K2AlF6 (space group P-3m1), at 10 GPa; WC; volume: 11.5 Å³/atom
AuSb3O6 (space group P2/m), in the AuBi3O6 lattice; PBEsol (remark: doubtful); theoretical band gap: 0.42 eV
Sb2PTe3 (space group Cm); r2SCAN+D3(BJ); volume: 30.1 Å³/atom
ZnB2O4 (space group I4/m); HSE06; density: 3.625 g/cm³; mean distance to the nearest neighbour: 1.551 Å; lattice constant a: 5.838 Å; lattice constant c: 4.060 Å; mean distance from the Zn site to its 4 nearest neighbours: 2.008 Å; vs experiment: ZnB2O4 (phase not stated): density 4.2 g/cm³ (single crystal)
GeO2 (space group I4_1/amd); PBEsol; lowest optical phonon at the zone centre (negative if imaginary): 191.4 cm⁻¹; mean electronic relative permittivity: 4.038; long-wavelength refractive index (mean over directions): 2.010; birefringence (extraordinary less ordinary index): 0.014; vs experiment: GeO2 (P42/mnm): electronic permittivity 4.1 (in the basal plane); GeO2 (amorphous): refractive index 1.6; GeO2 (hexagonal, P3121): size of the birefringence 0.04
NbNi3 (space group P6_3/mmc); SevenNet-0 (machine-learned potential); energy of formation: -0.31 eV/atom; vs experiment: NbNi3 (Pmmn): formation enthalpy -130 kJ/mol (give or take 0.049, by calorimetry)
La5Ga2Sn (space group I4/mcm); PET-OMat-S (machine-learned potential); energy of formation: -0.56 eV/atom
Ti4C3O (space group Cmmm); PBEsol; volume: 9.8 Å³/atom
RuWMoO8 (space group Cm), -1.5% (100) biaxial strain; MACE-MPA-0 (machine-learned potential); energy relative to the unstrained cell: 7.497 meV/atom; mean in-plane stress, positive in tension: -5.648 GPa
Ir3Si2 (space group P-3m1), +1% biaxial strain in the (0001) plane; PBEsol; volume: 14.1 Å³/atom
HfTa4Fe (space group C2/m); SevenNet-0 (machine-learned potential) (remark: doubtful: it relaxed to a cell whose proportions differ from the given one's by over 8%); energy of formation: 0.03 eV/atom
4H-Ag, uniaxially strained by -1% along [11-20]; r2SCAN; mean transverse strain: 0.387 %
Co4N (space group Pm-3m), +2.25% biaxial strain in the (001) plane, other dimensions held; GAM; net moment: 1.39 μB/atom
Rh4Ni (space group R-3m); PBEsol; net moment: 0.14 μB/atom
ScPtAu2 (space group P4/mmm); RPA@PBEsol (remark: doubtful: it includes the strain energy of another functional's geometry); energy of formation: -0.65 eV/atom
gamma-Ni2SiO4, at 10 GPa; mBJ; net moment: 0.57 μB/atom
Se2S (space group P2_1); GLLB-SC (remark: doubtful); mean electron mass: 0.76 m_e
Pd2In3 (space group P-3m1); r2SCAN; lattice constant a: 4.560 Å; lattice constant c: 5.569 Å; density: 9.227 g/cm³; mean distance to the nearest neighbour: 2.759 Å; shortest distance from Pd to its first shell of neighbours: 2.758 Å; longest distance from Pd to its first shell of neighbours: 3.116 Å; vs experiment: a = 4.53, c = 5.5 Å (D5_13 type)
InAl5As4P2 (space group P3m1), at 4 GPa; DD-r2SCANH; theoretical smallest direct gap: 2.799 eV; median energy of the optical transitions: 5.587 eV
CrSb3Se6S2 (space group C2/m); vdW-DF2; density of states within about 0.4 eV of the Fermi level: 0.322 states/eV per atom; spin polarisation near the Fermi level: -2.03 %; largest spin moment on one atom: 2.670 μB
GeBi2Sb2Te7 (space group P-3m1), uniaxially strained by -0.75% along [11-20]; LDA; volume: 31.0 Å³/atom
ordered Sn0.5Ge0.25Si0.25 (space group P-6m2); LDA; density of states within about 0.2 eV of the Fermi level: 0.039 states/eV per atom
Pb2HfNbO6 (space group P4/mmm), ordering with P4/mmm symmetry, 67% of pairs unlike; HSE06; theoretical band gap: 0.00 eV
CdGeIn2O5 (space group P3m1), on the lattice of CdGeGa2O5; revM11; theoretical smallest direct gap: 7.692 eV